Calculated properties

Q: What does GGA-PBEsol give for hexagonal Pt₂Ga (P6₃/mmc)?
A: The cell volume per atom is 14.8 Å3/atom.
In the lab, Pt2Ga (Pmma) shows a volume of 14.67 Å³/atom (diffraction).

Q: What does SevenNet-l3i5 (machine-learned potential) give for MnNbZn6 (P4/mmm)?
A: The E_form is -0.08 eV per atom.

Q: What does GGA-PBEsol give for monoclinic InFeTa₂O₈ (Cm)?
A: The maximum spin magnetic moment on a single atom is 3.988 μB.

Task: estimate the GGA-PBEsol result for tetragonal GdMoO₄ (I4₁/amd).
Answer: E_form -2.59 eV per atom

Q: What does MACE-MPA-0 (machine-learned potential) give for tetragonal YGe₃ (I4/mmm) (lattice fixed to that of YSi₃)?
A: The incompressibility is 164 GPa.

Q: What does BLYP give for tetragonal MnAl (P4/mmm) (ε_[110] = -1.5%, uniaxial)?
A: The DOS within ~0.2 eV of E_F is 0.532 states/eV per atom, the ⟨v_F⟩ is 4.794 10⁵ m/s, the spin polarization around the Fermi energy is -37.58 % and the maximum spin magnetic moment on a single atom is 2.206 μB.
As measured, unstrained MnAl (τ, P4/mmm) has an ordered moment of 1.94 μB (for Mn).

Q: What does PET-OMat-S (machine-learned potential) give for monoclinic MnPd₁₀ (C2/m)?
A: The E_form is -0.10 eV per atom.

Q: What does GGA-PBEsol give for NbTiCo10 (P312) (at 1.5 GPa)?
A: The DOS within ~0.4 eV of E_F is 1.274 states/eV per atom, the spin polarization around the Fermi energy is -32.19 % and the maximum spin magnetic moment on a single atom is 1.240 μB.

Task: estimate the GGA-PBEsol result for tetragonal Ca₄BiS₂Cl (I4/mmm).
Answer: computed E_g^dir 1.011 eV

Q: What does GGA-PBEsol give for orthorhombic Ni₅B₂ (Cmmm) (magnetic moments reversed on every other (100) plane) (remark: doubtful: a label or description may not fit the structure that was computed)?
A: The DOS within ~0.4 eV of E_F is 0.951 states/eV per atom, the maximum spin magnetic moment on a single atom is 0.292 μB and the energy with respect to the ferromagnetically initialized state is 1.25 meV per Ni atom.

Q: What does r²SCAN give for trigonal Zr₃Pd₄In₂ (P-3m1) (pressure: 3 GPa)?
A: The volume strain ε_V is -2.101 %.

Q: What does HSE give for Ni4AgSe8 (F-43m) (+2.4% uniaxial strain along [111])?
A: The DOS within ~0.4 eV of E_F is 0.418 states/eV per atom, the E_strain is 2.702 meV per atom and the σ_uniaxial (tensile > 0) is 1.809 GPa.

Q: What does PET-OMat-S (machine-learned potential) give for tetragonal Y₄LuP₅ (I4/m) (+3% (001) biaxial strain)?
A: The cell volume per atom is 23.7 Å3/atom.

Task: estimate the SevenNet-0 (machine-learned potential) result for orthorhombic Co₄PtFe (Pmm2) (remark: without LO-TO splitting).
Answer: ω_max(Γ) 247 cm^-1

Task: estimate the PET-OMAD-S (machine-learned potential) result for hexagonal Hf₄ZnGaN₂ (P-6m2).
Answer: incompressibility 150 GPa

Q: What does r²SCAN give for orthorhombic MoAs₂ (Cmc2₁) (-1% (001) biaxial strain)?
A: The unit cell dimension a is 3.243 Å, the length of lattice vector b is 11.65 Å, the c is 5.361 Å, the mass per unit volume is 8.059 g/cm3, the average nearest-neighbor distance ⟨d_NN⟩ is 2.458 Å and the shortest bond length from As to its first coordination sphere is 2.401 Å.

Task: estimate the r2SCAN+D4 result for rhombohedral LuAlH₆ (R-3m) (pressure: 4 GPa) (remark: doubtful).
Answer: effective mass of electrons 0.29 mₑ

Q: What does r²SCAN give for orthorhombic MnCoC₂ (Amm2) (pressure: 6 GPa)?
A: The mass per unit volume is 6.511 g/cm3, the average nearest-neighbor distance ⟨d_NN⟩ is 1.875 Å and the average C-site bond length (2 nearest neighbors) is 1.875 Å.

Q: What does PET-MAD-S 1.6 (machine-learned potential) give for TiAu4 (I4/m) (+2% biaxial strain in the (001) plane, other dimensions held)?
A: The E_strain is 11.14 meV per atom and the average in-plane stress (σ_xx + σ_yy)/2 (tensile > 0) is 5.059 GPa.

Q: What does HSE06+D3 give for monoclinic ordered SbGaS₀.₅Se₂.₅ (Cm)?
A: The computed E_gap is 0.80 eV.

Task: estimate the M06-SX result for cubic NaAg₃HfTe₄ (P-43m).
Answer: computed E_g^dir 3.053 eV and directional harmonic mean hole mass ⟨1/m_h*⟩⁻¹ 0.464 mₑ

Q: What does r²SCAN give for orthorhombic Ga₄Al₃N₂As₅ (Imm2)?
A: The cell volume per atom is 18.9 Å3/atom.

Q: What does GGA-PBEsol give for a nanosheet of ordered GeSe₀.₅Te₀.₅ (uniaxial Δa/a_0 = +3%, with a the shortest lattice vector) (remark: doubtful)?
A: The CBM depth below vacuum is 3.85 eV.

Q: What does CAM-B3LYP give for tetragonal CO₂ (P4₂/mnm)?
A: The computed E_g^dir is 11.81 eV.